Simulation summary

At the PET-MAD-S 1.6 (machine-learned potential) level, cubic Ru₃RhAl₄ (#229) shows a mean atomic volume of 13.3 A^3/atom.
At the r2SCAN meta-GGA level, tetragonal Sr₂AlNbO₆ (#123) shows a mean atomic volume of 12.0 A^3/atom.
At the DFT-LDA level, rhombohedral GeSb₂Te₄ (#160) shows a mean atomic volume of 29.4 A^3/atom.
According to DFT (PBEsol), tetragonal Ti₂VN₃ (#139) has a mean atomic volume of 9.0 A^3/atom.
At the PET-OMAD-S (machine-learned potential) level, α-LiBi shows a mean atomic volume of 23.1 A^3/atom.
According to PET-OMat-S (machine-learned potential), monoclinic Ta₂W₄C₅N (#8) has a mean atomic volume of 10.8 A^3/atom.
According to MACE-MPA-0+D3(BJ) (machine-learned potential), rhombohedral ordered Mg₀.₂Cd₀.₈Se₀.₆Te₀.₄ (#160) has a mean atomic volume of 30.8 A^3/atom.
At the DFT (PBEsol) level, trigonal ordered InP₀.₅As₀.₅ (#156) shows a mean atomic volume of 26.6 A^3/atom.
According to DFT (PBEsol), hexagonal LaCo₃NiZn (#187) has a mean atomic volume of 14.3 A^3/atom.
At the rev-vdW-DF2 level, orthorhombic ordered W₀.₅Mo₀.₅O₃ (#38) shows a mean atomic volume of 12.7 A^3/atom.
At the DFT (PBE) level, Na2PdAs2 (Cmcm) shows a mean atomic volume of 23.4 A^3/atom.
According to r2SCAN+rVV10, rhombohedral ordered Al₀.₅Ga₀.₅P₀.₅As₀.₅ (#160) has a mean atomic volume of 21.4 A^3/atom.
At the DFT-LDA level, cubic Co₄C (#221) (remark: doubtful) shows a mean atomic volume of 9.5 A^3/atom.
According to DFT-LDA, monoclinic Zr₄PtZn (#12) has a mean atomic volume of 19.1 A^3/atom.
Experimentally, GeO2 (P42/mnm) has a volume of 9.21 Å³/atom (diffraction). According to rigid-ion Morse (force field), hexagonal GeO₂ (#181) has a mean atomic volume of 17.1 A^3/atom.
According to MACE-MPA-0+D3(BJ) (machine-learned potential), monoclinic ordered Al₀.₅Ga₀.₅As (#8) has a mean atomic volume of 22.8 A^3/atom.
According to PET-OMat-S+D3(BJ) (machine-learned potential), tetragonal ordered YSc₀.₅Al₀.₅N₂ (#139) has a mean atomic volume of 12.4 A^3/atom.
According to r2SCAN meta-GGA, orthorhombic ordered Cd₀.₅Zn₀.₅O (#65) has a mean atomic volume of 14.5 A^3/atom.
At the r2SCAN meta-GGA level, tetragonal ordered Ba₀.₅Ca₀.₅TiO₃ (#123) shows a mean atomic volume of 12.1 A^3/atom.
According to DFT (PBEsol), monoclinic ordered K₁.₅Na₀.₅Ag₄S₃ (#8) has a mean atomic volume of 21.6 A^3/atom.
In experiments on AlAg (R-3m), the volume is 17.18 Å³/atom (diffraction). At the DFT (PBEsol) level, tetragonal AlAg (#123) shows a mean atomic volume of 16.2 A^3/atom.
At the DFT (PBE) level, orthorhombic CoNiPd₂ (#25) shows a mean atomic volume of 13.3 A^3/atom.
According to RPBE, orthorhombic ordered Sn₀.₅Si₀.₅O₂ (#65) has a mean atomic volume of 10.6 A^3/atom.
According to PET-MAD-S 1.6 (machine-learned potential), cubic Si₅C₃ (#215) has a mean atomic volume of 12.5 A^3/atom.